Computed values

orthorhombic Sr₂CuTl₂O₆ [Cmce], ε_[010] = -1.6%, uniaxial / MACE-MPA-0 (machine-learned potential) / average volume per atom 15 A^3/atom
TiNi3GeSi3 [Pm] / PET-OMat-S (machine-learned potential) (remark: doubtful: it relaxed to a cell whose proportions differ from the given one's by over 8%) / average volume per atom 14 A^3/atom
trigonal TiNb₂CN₂ [P3m1], ε_[112̄0] = +1.2%, uniaxial / PBEsol / average volume per atom 10 A^3/atom
orthorhombic AuAg₂CuIn₁₂ [Pmm2], (100) biaxial strain, ε = -0.8% / r2SCAN / average volume per atom 24 A^3/atom
hexagonal HfNi₃ [P6₃/mmc] / PET-OMat-S (machine-learned potential) / average volume per atom 13 A^3/atom
tetragonal CoNi₂Si₆ [I4/mmm] / PBE / average volume per atom 13 A^3/atom
SiGe3O8 [C2/m] / PBE / average volume per atom 9 A^3/atom
orthorhombic Y₂GaAlN₄ [Cmmm] / MACE-MPA-0+D3(BJ) (machine-learned potential) / average volume per atom 13 A^3/atom
tetragonal bismuth oxide bromide [P4/nmm], ε_[100] = +1.5%, uniaxial / rev-vdW-DF2 / average volume per atom 21 A^3/atom; vs experiment: unstrained BiOBr (P4/nmm): volume = 20.64 Å³/atom (diffraction)
C15 HfZn2 [Fd-3m] / PBEsol / average volume per atom 16 A^3/atom; vs experiment: volume = 16.34 Å³/atom (diffraction)
BAl3C3 [P63/mmc] / PET-MAD-S 1.6 (machine-learned potential) / average volume per atom 10 A^3/atom
B20 PtAl / r2SCAN / average volume per atom 15 A^3/atom